Computed values

With DFT (PBEsol), we obtain for BP in P63/mmc a formation energy of 0.7 eV/atom. Measurements on BP (F-43m) find a formation enthalpy of -0.598 eV per atom (give or take 0.024, from β-rhombohedral boron and white phosphorus, at 298 K, by fluorine combustion calorimetry). Calculations on NiWMoAl in F-43m with DFT (PBE) (remark: doubtful: it includes the strain energy of another functional's geometry) yield a formation energy of 0.1 eV/atom.